Simulation summary

Compound	Symmetry	Functional	Remark	Maximum magnetic moment on an individual atom [μB]	Saturation magnetization [T]	Absolute DOS spin polarization at E_F [%]	Lowest energy among non-FM spin configurations, referenced to FM [meV per magnetic atom]	measured
Fe2SbTe3	Pm	DFT-r2SCAN	-	1.44	0.00	0.0	-5	-
NpRu2Si2	I4/mmm	DFT-r2SCAN	-	3.61	0.00	0.0	-95	ordered moment 1.5 μB (for Np)
Hf4Ni5Sn4	P-43m	DFT-r2SCAN	the magnetic order is undecided	0.13	0.01	46	2	-
K3W2Co4As6	C2/m	DFT-r2SCAN	-	1.31	0.00	0.0	-12	-